Simulation summary

r2SCAN+rVV10 run on MnBiTe3 (C2/m) finished: largest spin moment on one atom = 3.485 μB
GGA-PBE run on SrPbTi2O6 (P4mm) (remark: doubtful) finished: mean electron effective mass = 0.73 m_e
PET-OMAD-S (machine-learned potential) run on lithium antimonide LiSb (P4/mmm) finished: volume = 21.0 Å³/atom
HSE06@PBE run on magnesium thallium indium hydride Mg2TlInH6 (P4/mmm), biaxial ε∥ = +1.2%, (100) plane finished: calculated smallest direct gap = 2.501 eV
DFT-LDA run on calcium zinc oxide CaZnO2 (P3m1), biaxial ε∥ = -4.5%, (11-20) plane (remark: without LO-TO splitting) finished: highest zone-center phonon frequency = 571 cm-1
GGA-PBE run on AuPdSbSn (P3m1) finished: calculated band gap = 0.00 eV
GGA-PBEsol run on MoSeTe, ultrathin sheet (remark: without LO-TO splitting) finished: highest zone-center phonon frequency = 327 cm-1
GGA-PBEsol run on anatase-type tin dioxide, under uniaxial strain of -1% in the [110] direction finished: static dielectric constant = 9.5; vs experiment: unstrained SnO2 (P42/mnm): static permittivity = 9 (ceramic)
GGA-PBEsol run on titanium dioxide (P3_121) finished: volume = 19.7 Å³/atom; vs experiment: TiO2 (P42/mnm): volume = 10.39 Å³/atom (300 K, diffraction)
LAK run on Ru2MoNi (P2/m) finished: density of states within about 0.2 eV of the Fermi level = 1.028 states/eV per atom, mean Fermi velocity = 3.098 10⁵ m/s
DFT-LDA run on tantalum vanadium carbide Ta2VC3 (I4/mmm) finished: volume = 10.2 Å³/atom
GGA-PBEsol run on hafnium tantalum carbide HfTaC (P3m1), in the unit cell of TiTaC finished: calculated band gap = 0.00 eV
HSE06@PBE run on lithium indium oxide (P4/nmm), biaxial ε∥ = -0.75%, (001) plane finished: calculated smallest direct gap = 2.641 eV
DFT-LDA run on strontium calcium lead oxide SrCaPb2O6 (P4/mmm) finished: volume = 14.6 Å³/atom
GGA-PBE run on copper osmium calcium oxide CuOsCa2O6 (Fm-3m) finished: volume = 12.2 Å³/atom
r2SCAN meta-GGA run on C3NNb4 (Pmm2) finished: volume = 11.4 Å³/atom